Simulation summary

Formula	Symmetry	System	Functional	Remark	Result	experiment
ordered TaSb<sub>1.5</sub>As<sub>0.5</sub>	#1	-	PET-MAD-S 1.6 (machine-learned potential)	-	atomic volume 21.4 Å3/atom	-
hexagonal graphite (C)	-	+2.4% shear strain between [11-20] and [0001]	LDA	doubtful: the differences between the cells may be largely numerical noise or rounding; without LO-TO splitting	ω<sub>max</sub>(Γ) 1616 1/cm	unstrained C (graphite, P63/mmc): highest zone-centre phonon = 1588 cm⁻¹ (E2u intralayer mode, IR active, infrared reflectance)
Cd2Si2PSbAs2	C2	-	HSE06	-	atomic volume 24.7 Å3/atom	-
HfZr2MoN4	P-6m2	-	HSEsol	-	atomic volume 11.0 Å3/atom	-
high-temperature hexagonal Al<sub>2</sub>BaO<sub>4</sub>	-	+1.5% uniaxial strain along [1-100]	HSE06	-	a-axis lattice constant 5.259 angstrom; c-axis lattice parameter 8.869 angstrom; volumetric mass density 4.034 g/cm^3; ⟨d<sub>NN</sub>⟩ 1.909 angstrom; shortest Ba–neighbor distance in the first coordination shell 2.888 angstrom; maximum first-shell bond length around barium 3.055 angstrom	unstrained Al2BaO4 (P63): density = 3.99 g/cm³; unstrained Al2BaO4 (hexagonal, P6322): a = 5.218 Å (subcell; superstructure doubles a, X-ray diffraction)
Zn<sub>2</sub>Cd<sub>3</sub>SeTe<sub>4</sub>	#160	-	PBEsol	-	Debye temperature from elastic constants 186.2 K	-
SnBr<sub>4</sub>	#121	-	HSE06+D3	-	atomic volume 41.1 Å3/atom	SnBr4 (P21/c): volume = 38.96 Å³/atom (diffraction)
VS2	P63mc	-	rVV10	-	ΔE<sub>f</sub> -0.98 eV/atom	-
CuAsO4	I-4	-	PBEsol	-	atomic volume 12.9 Å3/atom	-
In2Mg	I4/mcm	-	PBEsol	-	near-Fermi-level density of states (DOS, window half-width ≈ 0.2 eV) 0.417 states/eV per atom; directionally averaged bare plasma frequency 8.203 eV; bare in-plane plasma frequency ω<sub>p</sub>,ab 8.096 eV; unscreened plasma frequency along c 8.413 eV; orientation-averaged ρλ product 9.157 10⁻¹⁶ Ω m²; basal-plane resistivity scaling figure of merit (ρ<sub>0λ</sub>) 9.452 10⁻¹⁶ Ω m²	-
Al<sub>3</sub>Pt<sub>4</sub>Ti	#139	-	r2SCAN+SOC	-	ΔE<sub>f</sub> -0.97 eV/atom	-
CuIrLi<sub>4</sub>	#97	-	LDA	-	ΔE<sub>f</sub> 0.03 eV/atom	-
MoN2	P63/mmc	at 10 GPa	PBEsol	-	atomic volume 9.0 Å3/atom	-
ZnCd<sub>3</sub>S<sub>2</sub>Te<sub>2</sub>	#160	-	PBEsol	-	ΔE<sub>f</sub> -0.49 eV/atom	-
InLuO<sub>2</sub>F<sub>2</sub>	#7	-	PBEsol	-	atomic volume 13.0 Å3/atom	-
Bi<sub>2</sub>CeLi<sub>3</sub>	#164	-1.5% biaxial strain in the (10-10) plane	HISS	-	highest spin magnetic moment among all atomic sites 1.006 μB; energy relative to the unstrained structure 3.153 meV/atom; average in-plane stress (tensile positive) -1.422 GPa	-